DFT results

| Compound | Space group | Case | measured | Functional | Remark | Result |
|---|---|---|---|---|---|---|
| HgBrI | P-4m2 | Te substituting for Br, 12.5% Te | undoped HgBrI (alloy, Cmc21): band gap 2.7 eV (approximate absorption edge from UV-vis diffuse reflectance) | HSE06@PBE | doubtful | calculated largest E<sub>g</sub> near the Fermi energy 0.822 eV |
| LaNbO4 | I41/a | (001) surface, 11.7 Å film | - | TPSS | - | ionization potential 6.91 eV |
| Nb<sub>2</sub>Se<sub>3</sub> | P2<sub>1</sub>/m, no. 11 | (010) slab, 6.9-Å-thick slab | - | RPBE | - | workfunction 4.74 eV |
| ordered Ge<sub>0.75</sub>Si<sub>0.25</sub> | Pmn2<sub>1</sub>, no. 31 | - | - | RPBE | - | V/N 24.1 Å³ per atom |
| Mn<sub>2</sub>Fe<sub>3</sub> | Fmmm, no. 69 | (010) slab, 3.9-Å-thick slab | - | GGA-PBEsol | doubtful | mean nearest-neighbour distance 2.286 angstrom; film thickness (nucleus to nucleus) 2.089 angstrom; min. internuclear distance 2.111 angstrom |
| ordered Mg<sub>0.25</sub>Zn<sub>0.75</sub>O | Cm, no. 8 | (010) slab, 8.1-Å-thick slab | - | GGA-PBEsol | - | mean nearest-neighbour distance 1.916 angstrom; film thickness (nucleus to nucleus) 6.520 angstrom; min. internuclear distance 1.854 angstrom |
| Sc4InAl2GaN8 | P2/m | - | - | GGA-PBE | doubtful: it includes the strain energy of another functional's geometry | E<sub>mix</sub> (ref. Sc<sub>4</sub>InAl<sub>3</sub>N<sub>8</sub> and Sc<sub>4</sub>InGa<sub>3</sub>N<sub>8</sub>, both P2/m) 0.010 meV/atom |
| In<sub>2</sub>GaAlAs<sub>3</sub>P | Cm, no. 8 | (010) slab, 8.2-Å-thick slab | - | PBE0@PBE | - | ionization potential 5.86 eV |
| ordered Ge<sub>1.5</sub>Si<sub>1.5</sub>N<sub>4</sub> | P-6, no. 174 | C-on-N substitution (C<sub>N</sub>) (next to 3 Ge), substitution level 1/16 | - | MS2 | doubtful: it includes the strain energy of another functional's geometry | substitution energy 2.47 eV |
| CsCl-type LaZn | - | (110) slab, 13.3-Å-thick slab | - | GGA-PBE | - | mean nearest-neighbour distance 3.176 angstrom; film thickness (nucleus to nucleus) 10.54 angstrom; min. internuclear distance 3.149 angstrom |
| NbMoAs2 | Imm2 | (100) surface, 10.0 Å film | - | r²SCAN | doubtful: it includes the strain energy of another functional's geometry | γ<sub>surf</sub> 2.03 J/m^2 |
| Ba2TiSnO6 | P4/mmm | - | - | GGA-PBEsol | - | calculated VBM–CBM gap 1.87 eV |
| Ga<sub>5</sub>AlN<sub>6</sub> | P31m, no. 157 | (10-10) slab, 9.6-Å-thick slab | - | r²SCAN | - | electron affinity (EA) 3.83 eV |
| Ta<sub>2</sub>Nb<sub>4</sub>O<sub>15</sub> | Cm, no. 8 | - | - | r²SCAN | - | mean Nb–neighbor distance (5 nearest neighbors) 1.970 angstrom |
| FeB-type hafnium monosilicide | - | (100) slab, 10.2-Å-thick slab | - | GGA-PBEsol | - | average DOS within approximately ±0.2 eV of the Fermi level 0.515 states/eV per atom |
| HgAg<sub>3</sub> | Pm-3m, no. 221 | (111) slab, 9.4-Å-thick slab | - | DFT-LDA | - | mean nearest-neighbour distance 2.857 angstrom; film thickness (nucleus to nucleus) 7.364 angstrom; min. internuclear distance 2.850 angstrom |
| NaLaTi2O6 | I-42m | (100) surface, 10.9 Å film | - | GGA-PBE | - | electron affinity (EA) 3.82 eV |
| H<sub>2</sub>CoO<sub>2</sub> | P-3m1, no. 164 | two-dimensional structure, 1 monolayer | - | r2SCAN+rVV10 | - | net magnetic moment μ 0.60 μB per atom |
| InAlNSb | P3m1, no. 156 | (11-20) slab, 3.9-Å-thick slab | - | WC | - | electron affinity (EA) 3.49 eV |
| LuCoMnSi<sub>2</sub> | I-4m2, no. 119 | - | - | GGA-PBE | - | V/N 14.8 Å³ per atom |
| YSc<sub>5</sub>N<sub>6</sub> | Cmmm, no. 65 | - | - | PET-MAD-S 1.6 (machine-learned potential) | - | V/N 11.9 Å³ per atom |
| VTaTe<sub>4</sub> | P2/m, no. 10 | - | - | HSEsol | - | maximum atom-resolved spin moment 1.936 Bohr magnetons |
| Sn<sub>3</sub>N<sub>4</sub> (tin nitride) | P31c, no. 159 | Ga-on-Sn substitution (Ga<sub>Sn</sub>) (site 1 of 2), substitution level 1/12 | - | SevenNet-0+D3(BJ) (machine-learned potential) | - | substitution energy 0.19 eV |
| RbAgF<sub>3</sub> | Pm-3m, no. 221 | neutral Ag vacancy defect (Vac<sub>Ag</sub>), 35-atom host supercell | - | GGA-PBEsol | - | average DOS within approximately ±0.4 eV of the Fermi level 0.247 states/eV per atom |
| TiNbN<sub>2</sub> | I4<sub>1</sub>/amd, no. 141 | (001) slab, 8.6-Å-thick slab | - | optB88-vdW | - | workfunction 3.28 eV |
| LaH<sub>2</sub>F | P6/mmm, no. 191 | neutral La vacancy defect (Vac<sub>La</sub>), 32-atom host supercell | - | GGA-PBEsol | doubtful: the moment doesn't fit the electron count, so bands are partly filled on this k-mesh | net μ<sub>spin</sub> per cell 0.601 Bohr magnetons; maximum atom-resolved spin moment 0.043 Bohr magnetons |
| ordered Mg<sub>0.5</sub>Zn<sub>0.5</sub>O | C2/m, no. 12 | (010) slab, 6.0-Å-thick slab | - | GGA-PBEsol | - | ionization potential 4.94 eV |
| ordered TaW<sub>1.5</sub>Mo<sub>0.5</sub> | Cmm2, no. 35 | - | - | GGA-PBEsol | - | average DOS within approximately ±0.4 eV of the Fermi level 0.554 states/eV per atom |
| Si5GeP6 | - | sheet | - | GGA-PBE | - | calculated VBM–CBM gap 1.84 eV |
| Hf4ZrN5 | Immm | - | - | DFT-LDA | - | average DOS within approximately ±0.4 eV of the Fermi level 0.297 states/eV per atom |
| AgIn<sub>2</sub> | - | thin film exposing the (101) face, with a thickness of about 9 Å | - | GGA-PBE | - | lattice parameter a 5.710 angstrom; lattice constant b 5.710 angstrom; mean nearest-neighbour distance 2.908 angstrom; vertical distance between the top and bottom atoms 7.501 angstrom |
| In4Se3S | P3m1 | Zn substituting for In (site 4 of 4), 1 in 16 | - | PBE+D3(BJ) | - | lattice parameter a 3.996 angstrom; c-axis length 16.16 angstrom; ⟨d⟩ from the doped site to its 4 NNs 2.460 angstrom; ΔV<sub>atom</sub>/V<sub>atom</sub> -2.076 % |